Simulation summary

Crystal  Space group  System  Functional  Remark  Magnetic moment [μB/atom]  expt.
C15 TaV2  Fd-3m  -  B3LYP  -  0.10  -
dhcp La  P63/mmc  -  vdW-DF3-opt2  -  0.00  -
hexagonal InSc3  -  -  BEEF-vdW  -  0.42  saturation moment per atom = 0.038 μB (approximate)
L12 Pt3Lu  -  -  DFT (PBE)  -  0.00  -
triclinic lanthanum copper manganese sulfide (La4Cu6MnS10)  P-1  -  MS2  -  0.24  -
L21 MnCo2Si  -  -  rVV10  -  1.25  saturation moment per atom = 1.248 μB (L2_1 full Heusler, 100 K, SQUID magnetometry)
calcite-type FeBO3  -  -  r2SCAN+rVV10  in its own antiferromagnetic order  0.00  -
NaCl-type SmS  -  4f electrons treated as valence  r2SCANh  -  3.00  -